Crystal	Symmetry	Case	Functional	Remark	Result	measured
rutile SnO2	P42/mnm	(100) surface, 4.8 Å film	DFT-PBEsol	-	electron affinity 6.2 eV	SnO2 (P42/mnm): electron affinity = 4.8 eV
ordered GaP0.4As0.6	Cm	-	PBE0	-	calculated largest E_g near the Fermi energy 2.588 eV; calculated highest occupied to lowest unoccupied eigenvalue gap 2.588 eV	GaP0.4As0.6 (alloy, F-43m): band gap = 1.91 eV (300 K)
LuNaS2 (11-20)	R-3m	film 5.7 angstroms in thickness	DFT (LDA)	-	⟨d_NN⟩ 2.599 angstrom; distance between the top and bottom atomic planes of the slab 3.883 angstrom; minimum interatomic distance 2.509 angstrom	-
ZrTiNTe2	R3m	two-dimensional structure, 1-layer slab	PBE+D3(BJ)	-	cleavage energy E_cl 0.6 J m⁻²	-
ordered Hf0.75Zr0.25Se2	C2/m	two-dimensional structure, 1-layer slab	r2SCAN+D3(BJ)	-	electron affinity 5.0 eV	-
RhSi	P2_1/c	-	DFT-PBE	-	formation enthalpy -0.8 eV atom⁻¹	RhSi (P213): formation enthalpy = -122.17 kJ/mol
ordered Sb2S1.5Se1.5	Pm	neutral S interstitial (S(i)), 40-atom supercell, elemental reference states	r2SCAN+D3(BJ)	-	E_f 0.7 eV	-
cubic CsO4Cl (110)	F-43m	film 11.4 angstroms in thickness	DFT-PBE	doubtful: the cells may differ in a second way, such as a distortion that only some of them made, so their differences needn't come from the stated change	⟨d_NN⟩ 1.760 angstrom; distance between the top and bottom atomic planes of the slab 10.72 angstrom	-
1T-PtS2	P-3m1	two-dimensional structure, 2-layer stack	rev-vdW-DF2	-	electron affinity 5.0 eV	-
ordered Na0.75Li0.25CuO	Imm2	-	HSE06+D4	doubtful: it includes the strain energy of another functional's geometry	mixing enthalpy with respect to I4/mmm LiCuO and I4/mmm NaCuO 35.91 meV per atom	-
ordered W0.4Mo0.6N	P-6m2	-	AM05	-	average DOS within approximately ±0.4 eV of the Fermi level 0.548 states/eV per atom	-
ordered Sb2Se1.5Te1.5	Cm	-	DFT (LDA)	-	volume per atom 28 Å³/atom	-
Pt3TeSSe4	-	two-dimensional structure	DFT-PBEsol	doubtful	VBM depth below vacuum 5.7 eV	-
skutterudite Os4LaAs12	-	neutral antisite Os on the As sublattice (OsAs), simulation box of 34 atoms	DFT-PBEsol	-	average nearest-neighbor outward relaxation at the defect site -0.101 angstrom; displacement d_max of the most displaced host atom 0.155 angstrom	-
NiMnCu2As2	P2_1/m	Sb atom occupying an As lattice site (SbAs) (9-fold site), 25% Sb doping	DFT (LDA)	-	average DOS within approximately ±0.4 eV of the Fermi level 0.569 states/eV per atom; spin polarization near E_F -11.70 %; total spin magnetic moment of the cell 6.639 μB; maximum site-projected spin moment 3.198 μB	-
AlScGa4N6	Cm	-	DFT-PBE	-	static dielectric constant ε_0 11	-
chalcopyrite ZnGeAs2 (110)	-	film 4.0 angstroms in thickness	DFT-PBE	doubtful: it includes the strain energy of another functional's geometry	surface energy per unit area 0.4 J m⁻²	-
Cu	-	-	DFT-PBEsol	-	volume per atom 11 Å³/atom	volume = 11.81 Å³/atom (diffraction)
SnTiHf2Pb4O12	Imm2	-	DFT-PBE	-	volume per atom 14 Å³/atom	-
MoNb2TiN4 (11-20)	P-6m2	film 7.3 angstroms in thickness	DFT-PBEsol	doubtful: it includes the strain energy of another functional's geometry	surface energy per unit area 2.9 J m⁻²	-
TiHfN (010)	Cmmm	film 14.9 angstroms in thickness	rev-vdW-DF2	-	E_vac − E_F 3.7 eV	-
zinc-blende HgSe (110)	-	film 11.1 angstroms in thickness	DFT-PBE	-	electron affinity 5.0 eV	-
D0a Ni3Ta (100)	-	film 8.5 angstroms in thickness	DFT-PBE	-	⟨d_NN⟩ 2.511 angstrom; distance between the top and bottom atomic planes of the slab 6.369 angstrom; minimum interatomic distance 2.459 angstrom	-
ScLi	C2/m	-	DFT-PBEsol	-	formation enthalpy 0.2 eV atom⁻¹	-
CuAl	-	thin (100)-oriented layer, approx. thickness 11 Å, Ti instead of the outermost Al	DFT (LDA)	-	magnetization M 0.0 Bohr magnetons per atom	-
γ-MoC	P-6m2	-	PW91	-	average DOS within approximately ±0.4 eV of the Fermi level 0.229 states/eV per atom	-
VZrHfN3	P3m1	-	PET-OMat-S (machine-learned potential)	-	compression modulus 232 GPa	-
MnRbBr3 (10-10)	P6_3/mmc	film 19.8 angstroms in thickness	DFT-PBE	-	maximum site-projected spin moment 4.306 μB	-
FeCrO3	R-3	Co atom occupying a Fe lattice site (CoFe), 1/8 substitution	DFT-r2SCAN	-	total spin magnetic moment of the cell 15 μB; maximum site-projected spin moment 3.766 μB	-
TiPtSe3Te	-	I substituting for Te in a sheet, 1 in 6	DFT-r2SCAN	-	average DOS within approximately ±0.4 eV of the Fermi level 0.175 states/eV per atom	-
PdPtGe2 (010)	Pmn2_1	film 5.8 angstroms in thickness	DFT-PBEsol	doubtful: it includes the strain energy of another functional's geometry	surface energy per unit area 1.5 J m⁻²	-
ordered PtGe0.5Si0.5	-	thin (100)-oriented layer, thickness ≈ 7 Å, indices referred to the ordered cell, Pb substituted for the outermost Ge	DFT-PBEsol	-	average DOS within approximately ±0.2 eV of the Fermi level 0.384 states/eV per atom	-